Calculated properties

DFT-r2SCAN run on Mn6MoO12 (space group R-3, no. 148) finished: largest spin moment on one atom = 3.840 μB
DFT-r2SCAN run on spinel Co3O4 finished: largest spin moment on one atom = 2.817 μB [measured: ordered moment 3.02 μB (normal spinel, for Co)]
vdW-DF run on BiFeO3 (space group P4mm) finished: largest spin moment on one atom = 3.710 μB [measured: BiFeO3 (R3c): ordered moment 3.75 μB (for Fe)]
DFT-PBE run on K3Mn2Tl (space group Cmce, no. 64) finished: largest spin moment on one atom = 3.930 μB
PBE+U run on Ni2CrGa3O8 (space group P1, no. 1) finished: largest spin moment on one atom = 2.950 μB
DFT-r2SCAN run on 6H-Ba3Ir2CoO9 finished: largest spin moment on one atom = 2.810 μB
DFT-r2SCAN run on Cs2V2O3F2 (space group C2/m) finished: largest spin moment on one atom = 1.750 μB
DFT-PBE run on RuNbO4 (space group Cmmm, no. 65), pressure: 5 GPa (remark: doubtful) finished: largest spin moment on one atom = 0.452 μB
DFT-r2SCAN run on MnNi3Ge2O8 (space group Pmc21, no. 26) finished: largest spin moment on one atom = 4.530 μB
PBE+U run on cobalt blue (CoAl2O4) finished: largest spin moment on one atom = 2.700 μB [measured: ordered moment 1.9 μB (spinel, for Co, collinear, along [001])]
PBE+U run on CsKMn2F8 (space group P4/n, no. 85) finished: largest spin moment on one atom = 3.860 μB
DFT-r2SCAN run on HfTi2TaO8 (space group Cmmm) finished: largest spin moment on one atom = 0.439 μB
DFT-r2SCAN run on Rh3CoO6 (space group Amm2, no. 38) finished: largest spin moment on one atom = 2.610 μB
DFT-PBE run on SrCo2P4 (space group Fddd, no. 70) finished: largest spin moment on one atom = 0.000 μB
PBE+D3(BJ) run on Ti2Cl3I3 (space group Amm2, no. 38), uniaxial [100] strain of +0.5% finished: largest spin moment on one atom = 0.137 μB, energy relative to the unstrained cell = 0.013 meV/atom, uniaxial stress, positive in tension = 0.273 GPa
DFT-PBEsol run on Li2MnO2 (space group P-3m1), +0.5% uniaxial strain along [0001] finished: largest spin moment on one atom = 4.419 μB, energy relative to the unstrained cell = 0.041 meV/atom, uniaxial stress, positive in tension = 0.711 GPa